Calculations on trigonal Ag2PbGeO4 [P-3m1] with LDA yield a ΔH_f of -0.79 eV atom⁻¹.
With PW91, we obtain for tetragonal PdPt3 [P4/mmm] an atomic volume of 15.6 Å³ per atom.
With r2SCAN, we obtain for a sheet of WSSe (+1.5% uniaxial strain along a shortest lattice vector) a computed energy band gap of 1.88 eV.
With LDA, we obtain for tetragonal MoGeSi [I4mm] ((110) biaxial strain, ε_∥ = +2.4%, ε_⊥ = 0) a density of states within about 0.2 eV of the Fermi energy of 0.180 states/eV per atom and an avg. Fermi velocity v_F of 4.028 10⁵ m/s.
Calculations on tetragonal ordered Mo0.5W0.5O3 [P4/mmm] ((001) biaxial strain, ε_∥ = +1.5%, ε_⊥ = 0) with HSE06@PBE yield a computed E_g^dir of 1.718 eV.
Calculations on trigonal Sc2YN3 [P-3m1] with SevenNet-l3i5 (machine-learned potential) yield a G_VRH of 121.4 GPa, a VRH-averaged elastic modulus E of 295.7 GPa, a C11 of 336.9 GPa, a C12 of 96.60 GPa, a C13 of 89.54 GPa and a C33 of 348.9 GPa.
Calculations on triclinic CuH4CoO4 [P-1] with HSE06 yield a computed energy band gap of 3.05 eV.
With rev-vdW-DF2, we obtain for monoclinic GeSSe [C2/m] a ΔH_f of -0.23 eV atom⁻¹.
With r2SCAN, we obtain for CuAl2O4 [Fd-3m] a highest spin magnetic moment among all atomic sites of 0.661 μB.
Calculations on orthorhombic LaGaO3 [Imma] (+1.5% [001] uniaxial strain, lateral dimensions fixed) with PBE yield a strain energy per atom of 2.383 meV atom⁻¹ and a uniaxial stress σ (positive in tension) of 4.504 GPa.
With RPBE, we obtain for SnReS4 [P3m1] a density of states within about 0.2 eV of the Fermi energy of 0.406 states/eV per atom, a spin polarization P close to the Fermi level of 76.73 % and a highest spin magnetic moment among all atomic sites of 0.748 μB.
With PBEsol, we obtain for tetragonal AgGaSn [I4mm] an atomic volume of 20.0 Å³ per atom.
With SevenNet-l3i5 (machine-learned potential), we obtain for hexagonal ZrWN2 [P-6] an atomic volume of 12.1 Å³ per atom.
With PBEsol, we obtain for LiBi [P4/mmm] (+2.4% uniaxial strain along [100], other dimensions held) a mean nearest-neighbor separation of 3.158 Å, a min. Li–1NN distance of 3.158 Å and a longest Li–neighbour distance in the first coordination sphere of 3.410 Å.
Calculations on RbSrLaWO6 [F-43m] with HSE06@PBE yield a computed energy band gap of 4.24 eV.
With PBEsol, we obtain for CsCl-type AuY an atomic volume of 22.3 Å³ per atom. Experimentally, it has a volume of 22.54 Å³/atom (diffraction).
With PET-OMAD-S (machine-learned potential), we obtain for γ-Ba4Ta2O9 [P6_3/m] (+2.4% (0001) biaxial strain) an atomic volume of 18.0 Å³ per atom. Experiment gives unstrained Ba4Ta2O9 (P63/m) a volume of 17.83 Å³/atom (diffraction).
With PBEsol, we obtain for a free-standing 2D crystal of TaSnSe4 (uniaxial strain ε_xx = -1.5%, x ∥ shortest lattice vector) an a of 3.560 Å, a lattice constant b of 6.747 Å, a mean nearest-neighbor separation of 2.605 Å, a z_max − z_min of the atomic positions of 3.138 Å, a min. Ta–1NN distance of 2.576 Å and a longest Ta–neighbour distance in the first coordination sphere of 2.590 Å.
Calculations on cubic RuMnCoSi [F-43m] with LDA (VWN) yield a density of states within about 0.2 eV of the Fermi energy of 0.558 states/eV per atom, an avg. Fermi velocity v_F of 1.790 10⁵ m/s, a spin polarization P close to the Fermi level of 97.27 % and a highest spin magnetic moment among all atomic sites of 2.820 μB.
Calculations on trigonal TiMo2 [P-3m1] with r2SCAN yield an atomic volume of 15.8 Å³ per atom.
Calculations on Al6Sb5As [Pm] (+1.5% uniaxial strain along [100]) with HSE06@PBE yield a computed energy band gap of 1.31 eV.
With GLLB-SC, we obtain for monoclinic ordered Ba1.5Sr0.5OI2 [Cm] (-3.6% uniaxial strain parallel to [010]) a computed E_g^dir of 6.196 eV.
With PBE, we obtain for tetragonal NaAuB2Te4 [I422] (using the NaAgB2Te4 cell parameters) a density of states within about 0.2 eV of the Fermi energy of 0.240 states/eV per atom.
With HSE06, we obtain for Mg3SnS2Te2 [P4/mmm] a computed energy band gap of 0.00 eV.
With SevenNet-0 (machine-learned potential), we obtain for orthorhombic Hf3CoNiSi3 [Amm2] (remark: without LO-TO splitting) a highest-frequency Γ mode without LO–TO splitting of 390 cm^-1.
Calculations on rock-salt LiH ((001) biaxial strain, ε_∥ = +2%, ε_⊥ = 0) with PBEsol yield a static dielectric constant of 15.4. Experimentally, unstrained LiH (Fm-3m) has a static permittivity of 12.9 (table mostly at 300 K).
With LDA, we obtain for OII-HfO2 (-1% (010) biaxial strain) an atomic volume of 9.4 Å³ per atom. Experimentally, unstrained HfO2 (P21/c) has a volume of 11.53 Å³/atom (diffraction).
Calculations on rhombohedral TiSiC2 [R3m] (-2% (0001) biaxial strain) with HSEsol yield a computed E_g^dir of 2.106 eV.
Calculations on a free-standing 2D crystal of CuBrCl with PBEsol (remark: doubtful) yield a lowest ω_opt(Γ) (< 0 if imaginary) of 49.66 cm^-1.
Calculations on α-quartz SiO2 [P3_121] with non-SCC DFTB (tight binding) yield a lowest ω_opt(Γ) (< 0 if imaginary) of 110.8 cm^-1.
Calculations on a free-standing 2D crystal of SnSeTe (using the MoSeTe cell parameters) with LDA (remark: doubtful) yield a work function of 5.77 eV.
Calculations on a free-standing 2D crystal of SnO with PBEsol yield an ionization energy of 5.43 eV.